First-principles data

## Na2LiAlP2 [Cmce, No. 64]
r2SCAN+rVV10 results
volume: 18.6 Å³ per atom
lab value: volume = 19.00 Å³/atom (diffraction)

## orthorhombic antiperovskite Ca3AsN
r2SCAN results
volume: 21.3 Å³ per atom
lab value: volume = 21.54 Å³/atom (diffraction)

## Mn2Fe [I4/mmm]
r2SCAN results
volume: 13.5 Å³ per atom

## PrGeBi [Cmcm, No. 63]
r2SCAN+rVV10 results
volume: 27.4 Å³ per atom

## K3GeO3(NH2) [P-1, No. 2]
r2SCAN results
volume: 14.8 Å³ per atom

## Cr2AlC MAX phase [P63/mmc, No. 194], nonmagnetic calculation
r2SCAN results
volume: 10.9 Å³ per atom

## BaCu3Sb2 [P-1, No. 2], nonmagnetic calculation
r2SCAN results
volume: 22.5 Å³ per atom

## MgCoNi [Amm2]
r2SCAN results
volume: 13.0 Å³ per atom

## V7Cr [I4/mmm, No. 139]
PBEsol results
volume: 12.7 Å³ per atom

## Ir4Zn3Si [Im-3m, No. 229]
r2SCAN results
volume: 13.3 Å³ per atom

## Ru63Sb [Fmm2, No. 42]
r2SCAN results
volume: 13.6 Å³ per atom

## monoclinic ZnAs2
r2SCAN results
volume: 23.3 Å³ per atom
lab value: volume = 23.29 Å³/atom (diffraction)

## Zr6Cu16Al7 [Fm-3m, No. 225]
r2SCAN results
volume: 14.4 Å³ per atom

## Li4Zr3O8 [P2/c]
r2SCAN+rVV10 results
volume: 10.7 Å³ per atom

## 2H-TaTe2 [P63/mmc]
rev-vdW-DF2 results
volume: 27.0 Å³ per atom
lab value: TaTe2 (C2/m): volume = 26.32 Å³/atom (diffraction)

## Ni15Zn4Ge [P4/mmm, No. 123]
r2SCAN results
volume: 11.0 Å³ per atom

## Ti3MoB4 [Pm]
r2SCAN results
volume: 10.4 Å³ per atom

## AgCuCdSiSe4 [Pc]
r2SCAN results
volume: 23.9 Å³ per atom

## Sc12Al11SbN24 [Pm, No. 6]
HSE06 results
volume: 12.3 Å³ per atom

## Ti3GeO8 [Immm, No. 71]
HSEsol results
volume: 9.8 Å³ per atom

## DyNi5P2 [Immm]
r2SCAN results
volume: 12.7 Å³ per atom

## HfSnO4 [Cmmm]
r2SCAN results
volume: 12.3 Å³ per atom

## Pb3Zn3V2TeO14 [P321, No. 150]
r2SCAN results
volume: 14.6 Å³ per atom
lab value: volume = 14.47 Å³/atom (293 K, diffraction)

## SrIr6Si4 [P-6m2]
r2SCAN results
volume: 14.9 Å³ per atom

## CaLaScSi2 [P4/mbm, No. 127]
r2SCAN results
volume: 24.8 Å³ per atom

## Zr2V3Si4 [P21/c, No. 14]
r2SCAN results
volume: 14.9 Å³ per atom

## La4Pt3Te [Cmcm, No. 63]
r2SCAN results
volume: 27.6 Å³ per atom

## antiperovskite Pr3InN [Pm-3m, No. 221]
r2SCAN results
volume: 26.2 Å³ per atom
lab value: volume = 25.14 Å³/atom (diffraction)

## ordered HgTe0.25S0.75 [Pmn21, No. 31]
r2SCANh results
volume: 27.9 Å³ per atom

## Mn31AuN32 [I4/mmm, No. 139]
r2SCAN results
volume: 9.3 Å³ per atom

## Ag2BeSnS4 [I-42m, No. 121]
HSE06 results
volume: 21.2 Å³ per atom

## Ag2CdSnTe4 [I-4, No. 82], nonmagnetic calculation
HSE06+D3 results
volume: 32.2 Å³ per atom